First-principles data

- Ag2PbCl4 (space group C2/m, no. 12), on the lattice of Ag2PbBr4: r2SCAN meta-GGA softest optical mode frequency at q = 0 (negative if unstable) 20.75 1/cm, average electronic part of the relative permittivity 3.517, mean long-wavelength refractive index 1.875
- theta-TaN (space group P-6m2): r2SCAN meta-GGA softest optical mode frequency at q = 0 (negative if unstable) 529.9 1/cm
- LaWN3 (space group P21/m, no. 11), on the lattice of YWN3: r2SCAN meta-GGA softest optical mode frequency at q = 0 (negative if unstable) 83.19 1/cm, average electronic part of the relative permittivity 7.062, mean long-wavelength refractive index 2.658
- ZrCuIn (space group F-43m, no. 216), on the lattice of ZrAuIn: HSEsol softest optical mode frequency at q = 0 (negative if unstable) 143.5 1/cm
- LiCd2AlSe4 (space group I-4, no. 82), at 4 GPa: DFT (PBEsol) softest optical mode frequency at q = 0 (negative if unstable) 38.07 1/cm, average electronic part of the relative permittivity 6.230, mean long-wavelength refractive index 2.496, Δn (n_e − n_o) -0.040
- Ti3Mo2Si3C8 (space group P3m1): r2SCAN meta-GGA softest optical mode frequency at q = 0 (negative if unstable) 35.62 1/cm
- hexagonal diamond (C), started as lonsdaleite: r²SCAN+rVV10 softest optical mode frequency at q = 0 (negative if unstable) 538.1 1/cm, orientation-averaged phonon thermal conductivity at room temperature 1828 W m⁻¹ K⁻¹, phonon thermal conductivity κ_ph in the plane normal to c at room temperature 1870 W m⁻¹ K⁻¹, c-axis component of the lattice thermal conductivity tensor at room temperature 1743 W m⁻¹ K⁻¹, isotopically pure lattice thermal conductivity κ_pure at room temperature, averaged over x, y and z 2364 W m⁻¹ K⁻¹; vs measured: C (Fd-3m): thermal conductivity 2200 W/(m K) (300 K); C (graphite, P63/mmc): thermal conductivity 2000 W/(m K) (in the basal plane, 300 K), thermal conductivity 5.7 W/(m K) (along c, 300 K, pyrolytic)
- CsAlTe2 (space group C2/c): r2SCAN meta-GGA softest optical mode frequency at q = 0 (negative if unstable) 22.44 1/cm, average electronic part of the relative permittivity 4.311, mean long-wavelength refractive index 2.076
- Y2InAlN4 (space group P3m1, no. 156): DFT (PBEsol) softest optical mode frequency at q = 0 (negative if unstable) 66.17 1/cm
- Sr6Cu2AuBi3 (space group Immm, no. 71), on the lattice of Ca6Cu2AuBi3: r2SCAN meta-GGA softest optical mode frequency at q = 0 (negative if unstable) 35.14 1/cm
- AgAuSn (space group I4mm): AM05 softest optical mode frequency at q = 0 (negative if unstable) 97.37 1/cm
- MnGa (space group Cmcm), +3.6% shear strain between [100] and [010]: r2SCAN meta-GGA softest optical mode frequency at q = 0 (negative if unstable) 77.71 1/cm
- PtS (space group P42/mmc), -2.4% biaxial strain in the (110) plane, other dimensions held: GFN1-xTB (tight binding) (remark: doubtful: it relaxed to a cell whose proportions differ from the given one's by over 8%) softest optical mode frequency at q = 0 (negative if unstable) 76.51 1/cm
- inverse Heusler Mn2FeGa (space group F-43m, no. 216), -3% biaxial strain in the (001) plane, other dimensions held: r2SCAN meta-GGA softest optical mode frequency at q = 0 (negative if unstable) 218.9 1/cm
- LiHgBr3 (space group C2/m, no. 12), -0.5% biaxial strain in the (001) plane: CHGNet 0.3.0+D3(BJ) (machine-learned potential) softest optical mode frequency at q = 0 (negative if unstable) 16.66 1/cm
- Ag2ZnSiS4 (space group I-4, no. 82), +1.6% uniaxial strain along [110], other dimensions held: r2SCAN meta-GGA softest optical mode frequency at q = 0 (negative if unstable) 32.38 1/cm
- VNb4 (space group C2/m, no. 12): HSEsol (remark: doubtful: it relaxed to a cell whose proportions differ from the given one's by over 8%) softest optical mode frequency at q = 0 (negative if unstable) 44.78 1/cm
- Sr3PBr3 (space group Pm-3m, no. 221): PET-OMAD-S+D3(BJ) (machine-learned potential) softest optical mode frequency at q = 0 (negative if unstable) 20.86 1/cm
- LiScCuAl (space group F-43m, no. 216), on the lattice of LiScAuAl: HSE12s softest optical mode frequency at q = 0 (negative if unstable) 166.2 1/cm
- InSnSb (space group P3m1, no. 156), +1.5% uniaxial strain along [0001], other dimensions held: DFT (PBEsol) softest optical mode frequency at q = 0 (negative if unstable) 80.60 1/cm
- Pb4Cd2Se5Te (space group P-3m1, no. 164), -0.75% biaxial strain in the (0001) plane: r2SCAN meta-GGA softest optical mode frequency at q = 0 (negative if unstable) 27.23 1/cm
- LaCu2Zn2 (space group I4/mmm, no. 139): r2SCAN meta-GGA softest optical mode frequency at q = 0 (negative if unstable) 88.46 1/cm
- NiAgCu3 (space group Imm2, no. 44), +3% biaxial strain in the (001) plane, other dimensions held: EAM (force field) softest optical mode frequency at q = 0 (negative if unstable) 79.14 1/cm
- ZrPt2Ni (space group P4/mmm, no. 123): EAM (force field) (remark: doubtful: it relaxed to a cell whose proportions differ from the given one's by over 8%) softest optical mode frequency at q = 0 (negative if unstable) 68.55 1/cm